Simulation summary

[r²SCAN] NaSrP (space group P4/nmm): static dielectric constant used in the polaron calculation = 16.0
[r2SCAN+rVV10] AgAlSnTe₄ (space group I4̄): formation energy = -0.30 eV/atom
[HSE06] BaLa₂O₄ (space group Pnma): calculated min. direct gap = 4.66 eV, ρ_calc = 6.36 g/cm^3, decomposition energy (negative if stable) = 3 meV/atom
[r2SCAN+rVV10] YRhGa2 (space group Cmcm): formation energy = -0.86 eV/atom
[linear response in PBEsol] NaSn₂Sb₂ (space group R3̄m): electron-phonon coupling constant λ = 0.77
[r²SCAN] VAl₃B₄ (space group R3̄m): ρ_calc = 3.57 g/cm^3, decomposition energy (negative if stable) = 100 meV/atom, cohesive energy Ec = 5.24 eV/atom, electronic DOS g(EF) = 0.34 per eV per atom
[r²SCAN] NaNbWO₆ (space group Cm), no spin: volume = 13.7 Å^3/atom
[HSE06] SnSiO₄ (space group I4₁/amd): calculated min. direct gap = 4.33 eV, ρ_calc = 5.54 g/cm^3, decomposition energy (negative if stable) = 176 meV/atom
[PBEsol] Sr₂PdGa₃ (space group P6̄m2), wavelength: 633, thickness: 10: average 700–1350 nm optical absorption per particle volume for a small spherical nanoparticle in water = 7.6 μm² per μm³, mean imaginary relative permittivity ε″ due to interband transitions in the 800–2500 nm range = 18.1
[HSE06] SnI₂ (space group Pmma): calculated min. direct gap = 2.02 eV [experimental value: SnI2 (layered 2H-PbI2 type (1T) monolayer, P-3m1): band gap 2.94 eV (monolayer, film, scanning tunnelling spectroscopy)]
[r²SCAN] α-quartz GeO₂ (space group P3₁21): static dielectric constant ε0 = 5.9 [experimental value: GeO2 (P42/mnm): static permittivity 14.5 (single crystal, in the basal plane, infrared reflectance)]
[r²SCAN] KNa₂B₃O₆ (space group P1̄): formation energy = -2.43 eV/atom